compound	space group	system	method	remark	result	lab value
Hf3ZrO	Cm	-	r2SCAN	-	K0 139 GPa	-
Sn2GeO6	P42/mnm	-	r²SCAN+rVV10	-	density 6.79 g/cm3; ΔE vs. competing phases 27 meV per atom; atomization energy per atom 5.03 eV/atom	-
Hf4C3	C2/m	(0 0 1) surface	r2SCAN	-	molecular H2O adsorption energy (DFT, r2SCAN) -1.08 eV	-
ScHfRu2	Fm-3m	-	r2SCAN	-	elongation of the equilibrium crystal shape 1; equilibrium crystal shape (ECS) flatness 1; Wulff area fraction of the main facet family 47 %; area-averaged γ of the equilibrium crystal shape (ECS) 2.486 J/m2; formation energy of a 5-nanometer particle -0.448 eV/atom; Wulff shape sphericity Ψ 0.97	-
Zr3Al3C5	P63/mmc	pH: 7	a Pourbaix diagram (r²SCAN, with tabulated energies of ions and oxides)	-	thermodynamic driving force for aqueous decomposition at pH 7 and a potential of 0 V 2.40 eV/atom; proportion of atoms other than O and H forming aqueous or gaseous species at 0 V and pH 7 46 %; volume ratio of oxygen-containing solid products to the parent phase at pH 7 and 0 V 1.8	-
white phosphorus	P-1	-	r²SCAN+rVV10	-	density 1.97 g/cm3; ΔE vs. competing phases 173 meV per atom; atomization energy per atom 3.38 eV/atom	density 1.88 g/cm³ (β white, low-temperature phase, actual measurement temperature unclear); P (phase not stated): cohesive energy 3.43 eV per atom (0 K)
chalcopyrite BeGeP2	-	-	HSE06	-	theoretical band gap 1.6 eV	-
Pd13Te2	P-1	-	r2SCAN	-	magnetization M 0.0 μB per atom	-
Ba3Ag4Bi4	Immm	-	r²SCAN+rVV10	-	elongation of the equilibrium crystal shape 1.05; equilibrium crystal shape (ECS) flatness 1.23; Wulff area fraction of the main facet family 28 %; area-averaged γ of the equilibrium crystal shape (ECS) 0.67 J/m2; formation energy of a 5-nanometer particle -0.480 eV/atom; Wulff shape sphericity Ψ 0.95	-
Na8Tl7Ni8SbF48	P3	-	HSE06	the magnetic order is undecided	magnetization M 0.0 μB per atom	-
Hf15SiO32	P1	-	r2SCAN	-	density 9.74 g/cm3; ΔE vs. competing phases 52 meV per atom; atomization energy per atom 7.69 eV/atom	-
Ho3PbN	Pm-3m	(2 1 1) surface	r2SCAN	-	E_surf 1.1 J/m2	-
GdCoSi	Pnma	(101) surface	r2SCAN	-	E_surf 1.1 J/m2	-
ScCo3C	Pm-3m	(1 1 1) surface	r2SCAN	-	workfunction 4.2 eV	-
Mg2CdSe3	C2/m	-	r²SCAN+rVV10	-	cell volume per atom 21 Å³ per atom	-
Cd3Ta2O8	C2/c	-	r2SCAN	-	cell volume per atom 14 Å³ per atom	-
HgInAsSe	R3m	-	r2SCAN	-	cell volume per atom 29 Å³ per atom	-
chalcopyrite magnesium silicon arsenide	-	-	RPBE	+0.22 eV on another face	adsorption energy of CH3 calculated with the RPBE functional 0.52 eV	-
Na2AlBO4	I-4	no spin	r2SCAN	-	density 2.99 g/cm3; atomization energy per atom 5.49 eV/atom	-
Mg2HgTe3	P3m1	-	HSE06	-	theoretical direct band gap 1.37 eV; theoretical band gap including spin-orbit coupling 1.07 eV	-
CdAlAsTe	R3m	-	r2SCAN	-	K0 54 GPa	-
Hf2GaN	P63/mmc	-	r2SCAN	-	K0 172 GPa	-
NaGeN	P63mc	-	HSE06	-	theoretical direct band gap 3.01 eV; theoretical band gap including spin-orbit coupling 2.65 eV	-
titanium nitride fluoride	Pmmn	temperature: 300, carriers: electrons, doping: 19	AMSET in r²SCAN	-	μe (AMSET, 300 K) 74 cm²/(V s); S (AMSET, ne = 10¹⁹ cm⁻³, T = 300 K) -326 uV/K; maximum n-type power factor at room temperature (AMSET) 15.4 μW/(cm K²)	-
PdAl2	Fm-3m	-	r2SCAN	-	formation energy -0.6 eV/atom	-
Nb2Mn3Al	P63/mmc	(21-30) surface	r2SCAN	-	E_surf 2.3 J/m2	-
FeCo5Ga2	I4/mmm	-	r2SCAN	-	K0 180 GPa	-
AgBi2	P31m	-	r²SCAN+D4	-	density 10.78 g/cm3; DOS(EF) 0.389 per eV per atom	-
Ag2In2TeS3	C2	-	r2SCAN	-	hydrogenic donor binding energy 14.5 meV; donor Bohr radius 46.7 Å; ε_static (point-charge screening) 10.6	-
MoNiB2	Pnma	-	r2SCAN	-	formation energy -0.4 eV/atom	-
Tl2AsSe	P4/mmm	-	r2SCAN	-	magnetization M 0.0 μB per atom	-
Bi2(SO4)3	C2/c	(20-1) surface	HSE06, as a correction to r²SCAN+rVV10	-	IP (HSE06) 9.24 eV; EA (HSE06) 3.24 eV	-